With r2SCAN+rVV10, we obtain for orthorhombic Cs2Cu2VTe4 [#21] a volume of 31.7 Å³ per atom. With r2SCAN + spin-orbit coupling, we obtain for tetragonal CrMnPd14 [#123] a magnetic anisotropy constant of -0.33 MJ/m³, a magnetic anisotropy energy of -0.25 meV per magnetic atom and a spin magnetisation of 0.18 T. Calculations on tetragonal NiCuGa4 [#140] with r²SCAN yield a mean Bader basin volume (Ni) of 12.9 Å³, a mean Bader basin volume (Cu) of 13.3 Å³ and a mean Bader basin volume (Ga) of 15.3 Å³. Calculations on tetragonal KCdIn6 [#123] with r²SCAN yield a permittivity at 633 nm (ε1) of -7.3 and a permittivity at 633 nm (ε2) of 18. Calculations on hexagonal PtVS2 [#194] with r²SCAN yield a magnetic moment of 0.00 μB per atom. With r²SCAN, we obtain for tetragonal MoPd2Zn [#123] a states at the Fermi level of 0.38 per eV per atom. Calculations on cubic K2EuIrO6 [#225] with r²SCAN yield a sizes of spin moments (with spin-orbit coupling, Eu) of 5.91 μB and a sizes of spin moments (with spin-orbit coupling, Ir) of 0.48 μB. With r²SCAN, we obtain for tetragonal Hf3Ge [#82] a mean Bader charge (Hf) of 0.68 e and a mean Bader charge (Ge) of -2.05 e. Calculations on monoclinic Sr2CuF7 [#15] with r²SCAN yield an electron density of states mass of 7.6 m_e, an effective density of conduction states at 300 K of 5.2e+20 per cm³, a distance to the next conduction band of 0.01 eV, a hole mass of 39 m_e, a hole density of states mass of 24 m_e and an effective density of valence states at 300 K of 3e+21 per cm³. Calculations on trigonal Tl2OsF6 [#164] with r²SCAN yield a calculated band gap of 0.71 eV. With r²SCAN, we obtain for Ag2SnAsS4 [P1] an absorption of a small sphere in water (400 to 700 nm) of 9.2 μm²/μm³ and an absorption of a small sphere in water (700 to 1350 nm) of 5.3 μm²/μm³. With r²SCAN, we obtain for YV2Al4 [I4/mmm] (remark: metallic, and in good metals electrons carry most of the heat) an electronic thermal conductivity by Wiedemann Franz at 300 K of 28 W/(m K), a bulk over shear modulus of 1.24, a longitudinal sound speed of 7.17 km/s, a transverse sound speed of 4.47 km/s, a mean sound speed of 4.92 km/s, a Debye temperature of 569 K and a minimum lattice thermal conductivity of 1.3 W/(m K). Calculations on monoclinic BaCa2F7 [#12] with r²SCAN yield a volume of 14.2 Å³ per atom. Calculations on trigonal Y2Au7Al12 [#147] with r²SCAN yield a width of hyperbolic range of 0.00 eV and a mean interband ε2 from 800 to 2500 nm of 39. With r2SCAN+rVV10, we obtain for rhombohedral K4LiPa3S8 [#166] a volume of 25.8 Å³ per atom. Calculations on V(SO4)2 [P1] with r2SCAN+U yield an effective density of valence states at 300 K of 7.7e+20 per cm³, a distance to the next valence band of its spin of 0.21 eV and a distance to the valence top of the other spin of 0.78 eV. With r²SCAN, we obtain for cubic Mg8Ni4B [#227] a mean Bader charge (Mg) of 1.45 e, a mean Bader charge (Ni) of -2.75 e and a mean Bader charge (B) of -0.65 e. Calculations on Ra3Hf2O7 [I4/mmm] with r²SCAN yield a mean Bader charge (Ra) of 1.59 e, a mean Bader charge (Hf) of 2.66 e and a mean Bader charge (O) of -1.44 e. With r²SCAN, we obtain for 6H-SrIrO3 [C2/c] a log moment slope with log volume of 0.05 and a hydrostatic bulk modulus of 139 GPa. Measurements on SrIrO3 (Pnma) find a bulk modulus of 187.1 GPa. With r2SCAN+rVV10 shifted to the HSE06 gap, we obtain for Cd3SnCl8 [R-3m] an onset of direct absorption at 1 per μm of 4.26 eV, a calculated onset above band gap of 0.92 eV, an onset of direct absorption at 10 per μm of 4.70 eV, a direct absorption at 589 nm of 0.00 per μm and an efficiency of an ideal solar cell 0.5 μm thick by direct absorption of 0.0 %. Calculations on CuInHfS3 [P21/m] with r²SCAN yield a distance to the next valence band of 0.03 eV. Calculations on trigonal AgInGa2Br8 [#147] with HSE yield a calculated least direct gap of 3.87 eV and a calculated band gap with spin-orbit coupling of 3.77 eV. With r2SCAN + spin-orbit coupling, we obtain for orthorhombic NaGaSiS4 [#63] a valence spin splitting of 0.00 meV, a valence spin splitting coefficient α of 0.00 eV Å, a conduction spin splitting of 0.00 meV and a conduction spin splitting coefficient α of 0.00 eV Å. With r2SCAN+rVV10, we obtain for hexagonal SbTeCl [#186] a nearest neighbours (Sb–Cl) of 2.93 Å and a nearest neighbours (Sb–Te) of 2.95 Å.